DFT results

| Crystal | Space group | Case | observed | Theory | Remark | Result |
|---|---|---|---|---|---|---|
| Cu3InSb2 | I4/mmm | - | - | HSE06 hybrid DFT | - | lowest optical-branch frequency at the BZ center (negative for an imaginary mode) -35.45 cm^-1 |
| CaCAs2 | R-3m, rhombohedral | - | - | r2SCAN meta-GGA | - | mass density 2.789 g/cm^3; average nearest-neighbor distance 2.077 Å; lattice parameter along the a axis 4.759 Å; unit-cell edge length c 18.39 Å; average first-shell bond length around the As site 1.754 Å |
| CsKNaAs | P-3m1, trigonal | - | - | MACE-MPA-0 (machine-learned potential) | without LO-TO splitting | highest-frequency Γ mode without LO–TO splitting 151 cm^-1 |
| Rb2LiSb | Cmcm, orthorhombic | - | - | r2SCAN meta-GGA | - | mean atomic volume 39.6 A^3/atom |
| Zr2CB | Pmma, orthorhombic | - | - | SevenNet-0 (machine-learned potential) | without LO-TO splitting | highest-frequency Γ mode without LO–TO splitting 636 cm^-1 |
| MnCo2Sn | Fm-3m | +3% biaxial strain in the (001) plane | unstrained MnCo2Sn (Fm-3m): saturation moment per atom = 1.24 μB (low temperature compared to Tc, SQUID magnetometry) | HSE06 hybrid DFT | - | net magnetic moment μ 1.93 μ_B/atom |
| B1 silver chloride | - | uniaxial strain ∥ [111]: -0.8% | unstrained AgCl (Fm-3m): smallest direct gap = 5.15 eV | PBEsol+D3 | - | theoretical lowest direct bandgap 2.829 eV |
| Si3Ge2Sn | I-4m2 | -2.4% uniaxial strain along [001] | - | DFT (PBEsol) | - | E_strained − E_unstrained 3.721 meV atom⁻¹; tension-positive uniaxial stress -2.019 GPa |
| TaAgPtNi | I-4m2, tetragonal | - | - | r2SCAN meta-GGA | - | 300 K lattice-scattering resistivity in the basal plane 49.34 uOhm cm; c-axis electron-phonon resistivity at 300 K 228.7 uOhm cm; total EPC strength λ 0.722; electronic mean free path ℓ at 300 K 2.733 nm |
| Ag3AuAl4 | P4/mmm, tetragonal | - | - | DFT (PBEsol) | - | near-Fermi-level density of states (DOS, window half-width ≈ 0.2 eV) 0.263 states/eV per atom |
| LaAgO2 | P63/mmc | - | - | HSE06 hybrid DFT | - | theoretical band gap 4.24 eV |
| Zr2Ag2GaAl | P-6m2, hexagonal | - | - | DFT (PBEsol) | - | ab-plane ρ × λ 29.17 10⁻¹⁶ Ω m²; ρ0λ along c 4.575 10⁻¹⁶ Ω m²; isotropic Poisson ratio (VRH) 0.293; polycrystalline longitudinal sound velocity 5.048 km s⁻¹; transverse sound velocity vt of the polycrystalline aggregate 2.730 km s⁻¹; θD^el 346.4 K |
| AgMn2TlTe4 | I-42m, tetragonal | - | - | DFT (PBEsol) | - | lowest optical-branch frequency at the BZ center (negative for an imaginary mode) 34.35 cm^-1 |
| rock-salt lead selenide | - | uniaxial strain ∥ [111]: -3.6% | unstrained PbSe (Fm-3m): volume = 28.67 Å³/atom (298 K, diffraction) | HSE06 hybrid DFT | - | mean atomic volume 29.0 A^3/atom |
| Cu2CdGeTe4 | I-42m | at 2 GPa | - | DFT-LDA | without LO-TO splitting | highest-frequency Γ mode without LO–TO splitting 234 cm^-1 |
| SrCaPt2Ge2Si4 | Amm2, orthorhombic | - | - | MACE-MPA-0 (machine-learned potential) | - | mean atomic volume 19.1 A^3/atom |
| Sr3ZnMg3Si2 | P-62m, hexagonal | - | - | TM | - | near-Fermi-level density of states (DOS, window half-width ≈ 0.2 eV) 0.753 states/eV per atom |
| Li2Al2S3Se | C2 | - | - | rVV10 | - | mean atomic volume 20.8 A^3/atom |
| MgZnSn2Se3Te | Cm | - | - | AM05 | - | E_form -0.53 eV atom⁻¹ |
| Mg2HfZn3 | P4/mmm, tetragonal | - | - | r2SCAN meta-GGA | - | mean atomic volume 17.3 A^3/atom |
| Mg2CdHgS3Se | Pm, monoclinic | - | - | HSE06 hybrid DFT | - | average distance from the Mg site to its 4 nearest neighbors 2.489 Å |
| Li2ZnBr4 | I-4 | - | - | DFT (PBEsol) | - | elastic stiffness coefficient c44 8.55 GPa; frequency of the highest optical mode at Γ in the computed cell 329.0 cm^-1; isotropic Poisson ratio (VRH) 0.302; polycrystalline longitudinal sound velocity 2.516 km s⁻¹; transverse sound velocity vt of the polycrystalline aggregate 1.340 km s⁻¹; θD^el 149.6 K |
| Ag3Au3O4 | R-3m | - | - | r2SCAN meta-GGA | - | mass density 9.819 g/cm^3; average nearest-neighbor distance 2.023 Å; lattice parameter along the a axis 6.556 Å; unit-cell edge length c 13.34 Å; mean Au–neighbor distance (2 nearest neighbors) 2.018 Å; mean Ag–neighbor distance (2 nearest neighbors) 2.028 Å |
| In2AlP2As | P3m1, trigonal | under biaxial strain of -4.5% in the (0001) plane | - | TM | - | E_strained − E_unstrained 47.74 meV atom⁻¹; avg. in-plane stress (+ = tension) -7.257 GPa |
| Fr2MoOI5 | I4mm, tetragonal | under uniaxial strain of -4.5% in the [110] direction, other dimensions fixed | - | HSE06 hybrid DFT | not the ground state | theoretical band gap 1.56 eV |
| Rb3LaCl6 | R-3, rhombohedral | - | - | optPBE-vdW | - | mean atomic volume 37.8 A^3/atom |
| Y3Co2Ga | P4/mmm, tetragonal | cell parameters taken from Sc3Co2Ga | - | HSE03 | - | theoretical band gap 0.00 eV |
| rhombohedral lanthanum aluminate | - | uniaxial strain ∥ [11-20]: -1% | - | DFT (PBEsol) | - | E_strained − E_unstrained 0.613 meV atom⁻¹; tension-positive uniaxial stress -1.939 GPa |
| Cd4SSe2Te | I-42m, tetragonal | - | - | r2SCAN meta-GGA | - | E_form -0.72 eV atom⁻¹ |
| A15 V3Al | - | uniaxial strain ∥ [110]: +0.75% | - | r2SCAN meta-GGA | - | net magnetic moment μ 0.00 μ_B/atom |
| Al3SbS4Se2 | Cm | - | - | SevenNet-0 (machine-learned potential) | - | incompressibility 20 GPa |
| Ga4AlAsP4 | R3m, rhombohedral | - | - | PET-OMAD-S (machine-learned potential) | without LO-TO splitting | highest-frequency Γ mode without LO–TO splitting 439 cm^-1 |